DFT results

1. Mg3SnBr8 (R-3m): r2SCAN+rVV10 shifted to the HSE06 gap index of refraction at 589 nm for light polarized perpendicular to the c-axis 2.07, refractive index nc at 589 nm 2.00
2. NaMo2O2(PO4)(P2O7) (P-1): r2SCAN+U shifted to the HSE06 gap refractive index for 589 nm light polarised at an angle of 15° to the a-axis 1.79, refractive index at 32° from [001] at a wavelength of 589 nm 1.82, refractive index at 589 nm in a direction 40° from the b axis 1.92
3. SrI2·6H2O (P321): r2SCAN+rVV10 shifted to the HSE06 gap index of refraction at 589 nm for light polarized perpendicular to the c-axis 1.73, refractive index nc at 589 nm 1.67 [measured: refractive index = 1.649 (powder, at 589 nm, in the basal plane, grain immersion in white light), refractive index = 1.632 (powder, at 589 nm, along c, grain immersion in white light)]
4. Pb2PdO6 (Pnnm): r2SCAN shifted to the HSE06 gap refractive index along the a axis at 589 nm 2.67, refractive index along the b axis at 589 nm 2.89, refractive index nc at 589 nm 2.96